Simulation summary

Lu$_2$HfO$_5$ [#15] was studied in HSE06, where its calculated energy band gap equals 6.20 eV.

P [R-3m] was studied in M06-HF, where its calculated energy band gap equals 7.26 eV. When P (black phosphorus (orthorhombic), Cmce) is measured, the band gap is 0.33 eV (4.4 K, scanning tunneling spectroscopy).

Within r2SCAN, In$_2$Ga$_2$AsP$_3$ [#160] is found to have an average volume per atom of 23.8 Å^3/atom.

Within HSE06+D3(BJ), Ti2PtS4Se2 [P3m1] (remark: doubtful: it includes the strain energy of another functional's geometry) is found to have a formation energy per atom of -1.12 eV atom⁻¹.

Within r2SCAN, Ti$_2$CoAl$_3$ [#166] (under 2 GPa pressure) is found to have a unit cell dimension a of 5.043 Å, a unit cell dimension c of 11.76 Å, a density of 4.530 g/cm^3, an average distance from each atom to its closest neighbor of 2.572 Å, a shortest Co–neighbor distance in the first coordination shell of 2.442 Å and a longest Co–neighbour distance in the first coordination sphere of 2.442 Å.

Within PBEsol on HSE06 bands with spin–orbit coupling, NaAsTe$_2$ [#160] is found to have an electron mobility (directional average, 300 K) of 469.3 cm²/Vs, a basal-plane component of the electron mobility tensor at 300 K of 636.6 cm²/Vs, a μ$_n$ (∥ c, T = 300 K) of 134.5 cm²/Vs, a μ$_h$ (300 K, directional average) of 35.16 cm²/Vs, a hole mobility perpendicular to the c axis at 300 K of 43.04 cm²/Vs and a c-axis hole mobility at 300 K of 19.38 cm²/Vs.

Within PBEsol, MgK2ZnH5F [I4mm] is found to have an incompressibility of 40 GPa.

Ti3WAl2 [P4/mmm] was studied in PBEsol, where its formation energy per atom equals -0.31 eV atom⁻¹.

AlSc$_2$Hf [#123] was studied in PBEsol (remark: without LO-TO splitting), where its highest optical phonon frequency at Γ equals 272 cm-1.

Within mBEEF, Y$_3$BiO$_4$Se$_2$ [#38] is found to have a conduction-band effective mass of 0.96 m_e.

Ti3WZn2 [P4/mmm] was studied in HISS, where its average volume per atom equals 15.6 Å^3/atom.

Within LDA, MgNi$_3$Sc$_4$ [#229] is found to have a formation energy per atom of -0.30 eV atom⁻¹.

zinc-blende ZnO (+1.5% uniaxial deformation along [001]) was studied in PET-OMat-S (machine-learned potential), where its average volume per atom equals 12.4 Å^3/atom. Experiment gives unstrained ZnO (P63mc) a volume of 11.90 Å³/atom (293 K, diffraction).

TiFe$_2$Cr [#123] was studied in WC, where its D(E) averaged from about 0.2 eV below to about 0.2 eV above E$_F$ equals 1.179 states/eV per atom, its avg. Fermi velocity v$_F$ equals 1.863 10⁵ m/s, its spin polarisation in the vicinity of the Fermi level equals 69.48 % and its maximum spin magnetic moment on a single atom equals 0.834 μB.

Within WC, m-LaNbO$_4$ (+1.6% uniaxial deformation along [001]) is found to have a calculated energy band gap of 4.00 eV. As measured, LaNbO4 (C2/c) has an optical gap of 4.35 eV (from a fit that allows for excitons, at an unstated temperature, by diffuse reflectance, on a powder).

Al$_6$NP$_5$ [#25] was studied in B3PW91, where its calculated minimum direct band gap equals 1.691 eV.

Within MACE-MPA-0+D3(BJ) (machine-learned potential), Cu$_2$SnS$_3$ [#9] (-0.5% uniaxial deformation along [001]) is found to have an average volume per atom of 19.4 Å^3/atom. As measured, unstrained Cu2SnS3 (Cc) has a volume of 20.06 Å³/atom (293 K, diffraction).

Within r2SCAN, SrBiPO$_6$ [#149] is found to have a static k value of 11.7.

Ga$_2$AlBAs$_4$ [#111] was studied in LDA, where its S-wave velocity of the polycrystalline material equals 3.244 km s⁻¹ and its elastic Debye temperature θ$_D$ equals 396.2 K.

CuAl$_4$ [#166] was studied in EAM (force field), where its incompressibility equals 86 GPa.

MgY$_2$ScN [#123] was studied in r2SCAN, where its lowest optical phonon frequency at Γ (imaginary shown as negative) equals 116.2 cm-1.

Within BEEF-vdW, V$_3$Cr$_7$W$_2$ [#71] is found to have an average volume per atom of 12.8 Å^3/atom.

Within PBEsol, LuCd$_2$ [#191] is found to have an electrical resistivity at 300 K of 16.7 μΩ·cm.

Within HISS, Mg$_3$ZnSe$_4$ [#121] is found to have a calculated minimum direct band gap of 3.766 eV and a directionally averaged hole effective mass (harmonic mean) of 0.479 m_e.

Within PBEsol, Ag$_2$InGaSe$_2$Te$_2$ [#5] (under biaxial strain of +1% in the (001) plane) is found to have a lowest optical phonon frequency at Γ (imaginary shown as negative) of 26.41 cm-1.

ZrTiClF$_5$ [#107] was studied in r2SCAN (remark: not the ground state), where its density equals 2.937 g/cm^3, its average distance from each atom to its closest neighbor equals 2.085 Å, its unit cell dimension a equals 5.762 Å, its unit cell dimension c equals 9.180 Å, its F–neighbour distance averaged over the 2 closest atoms equals 2.060 Å and its Cl–neighbour distance averaged over the 2 closest atoms equals 2.466 Å.

Within HISS, rhombohedral KNbO$_3$ is found to have a calculated energy band gap of 4.48 eV.

Within rVV10, ZrMoSe3Te [P3m1] (remark: without LO-TO splitting) is found to have a highest optical phonon frequency at Γ of 305 cm-1.

Within r2SCAN, Pb5CdS6 [C2/m] is found to have a directionally averaged hole effective mass (harmonic mean) of 0.487 m_e.

InAl$_2$BP$_4$ [#38] was studied in LAK (remark: doubtful: it includes the strain energy of another functional's geometry), where its formation energy per atom equals -0.33 eV atom⁻¹.

Within PET-MAD-S 1.6 (machine-learned potential), YZr$_2$Rh$_2$Pt [#139] is found to have a formation energy per atom of -0.97 eV atom⁻¹.

Within PET-MAD-S 1.6 (machine-learned potential), AuAgSn$_4$ [#123] is found to have a largest normal-mode wavenumber at the simulation cell's Brillouin-zone center of 136.5 cm-1.